With HSE06, we obtain for Cl1 P1 Zn2 [I-42d] a cell volume per atom of 22.5 Å³/atom.
Calculations on Hf4Mn7Bi4 [P-3m1] with r2SCAN yield a cell volume per atom of 20.8 Å³/atom.
With PBEsol, we obtain for Ir4 Nb1 Zn3 [C2/m] a cell volume per atom of 14.3 Å³/atom.
With r2SCAN+rVV10, we obtain for As8 Sr3 Te3 [C2/m] a cell volume per atom of 28.4 Å³/atom.
When HfSiO4 (I41/amd) is measured, the volume is 10.73 Å³/atom (diffraction). With PBE0, we obtain for scheelite-type HfSiO4 [I41/a] a cell volume per atom of 9.7 Å³/atom.
With HSEsol, we obtain for As15 Be1 In15 Se1 [Cm] a cell volume per atom of 27.1 Å³/atom.
With r2SCAN, we obtain for C1 Mo1 [Immm] a cell volume per atom of 10.4 Å³/atom.
With r2SCAN+rVV10, we obtain for Tl3LuIn2Se6 [C2/m] a cell volume per atom of 27.1 Å³/atom.
With r2SCAN+rVV10, we obtain for Cs1 Mo20 P16 Sb8 [P-6m2] a cell volume per atom of 19.1 Å³/atom.
With r2SCAN+D4, we obtain for Br6 Cl6 Hf1 Mo6 S14 [R-3m] a cell volume per atom of 25.9 Å³/atom.
With r2SCAN+rVV10, we obtain for In1 La3 Te2 [Cmcm] a cell volume per atom of 33.6 Å³/atom.
With r2SCAN+rVV10, we obtain for K1 O8 Ta3 [Cmcm] a cell volume per atom of 14.9 Å³/atom.
With r2SCAN+rVV10, we obtain for Be1 Cd1 Te4 Zn2 [Pmc2₁] a cell volume per atom of 28.0 Å³/atom.
Calculations on La2Ir [R-3m] with r2SCAN yield a cell volume per atom of 32.9 Å³/atom.
Calculations on Fe1 Li2 O3 [C2/m] with r2SCAN+U yield a cell volume per atom of 8.6 Å³/atom.
With r2SCAN, we obtain for AlSn3SbI8Cl4 [P-3] a cell volume per atom of 40.7 Å³/atom.
When CdCr2Se4 (Fd-3m) is measured, the volume is 22.07 Å³/atom (diffraction). With r2SCAN, we obtain for spinel CdCr₂Se₄ a cell volume per atom of 22.6 Å³/atom.
Experimentally, Al1 Cu1 S2 (I-42d) has a volume of 18.57 Å³/atom (diffraction). Calculations on Al1 Cu1 S2 [Pna2₁] with r2SCAN+rVV10 yield a cell volume per atom of 18.2 Å³/atom.
With r2SCAN+rVV10, we obtain for Bi8 Ca1 K3 Ni6 Sc6 Se3 Y3 [P3m1] a cell volume per atom of 26.2 Å³/atom.
Calculations on Li2Sr3(O2)4 [C2/m] with HSE06 yield a cell volume per atom of 12.6 Å³/atom.
Calculations on La1 N6 P3 [Pa-3] with r2SCAN yield a cell volume per atom of 12.8 Å³/atom.
With r2SCAN+rVV10, we obtain for Ba2 F1 In1 Sb2 [P2₁2₁2₁] a cell volume per atom of 31.8 Å³/atom.
With PBEsol, we obtain for N8 Sc4 Ti3 W1 [R-3m] a cell volume per atom of 10.1 Å³/atom.
As measured, ZrSi (Cmcm) has a volume of 17.49 Å³/atom (diffraction). Calculations on β-ZrSi [Cmcm] with r2SCAN yield a cell volume per atom of 17.6 Å³/atom.
With r2SCAN, we obtain for Sr2LaMoO5N [Cmc21] a cell volume per atom of 17.1 Å³/atom.
In the lab, CoO (Fm-3m) shows a volume of 9.71 Å³/atom (diffraction). With r2SCAN, we obtain for hexagonal CoO a cell volume per atom of 11.5 Å³/atom.
When Cu2Mn3O8 (C2/m) is measured, the volume is 10.04 Å³/atom (diffraction). With r2SCAN+U, we obtain for Cu2Mn3O8 [C2/m] a cell volume per atom of 10.1 Å³/atom.
Calculations on BaPdSe [P213] with r2SCAN yield a cell volume per atom of 27.1 Å³/atom.
With r2SCAN+rVV10, we obtain for O16 Pb1 Sn3 Zn8 [P2] a cell volume per atom of 11.6 Å³/atom.
With r2SCAN, we obtain for Au1 N2 Re1 [P4₂/mmc] a cell volume per atom of 15.5 Å³/atom.
Calculations on F2 O2 Sn3 [P2₁/c] with r2SCAN+rVV10 yield a cell volume per atom of 17.4 Å³/atom.
Calculations on Ir1 Re1 Si2 [Fm-3m] with r2SCAN yield a cell volume per atom of 12.9 Å³/atom.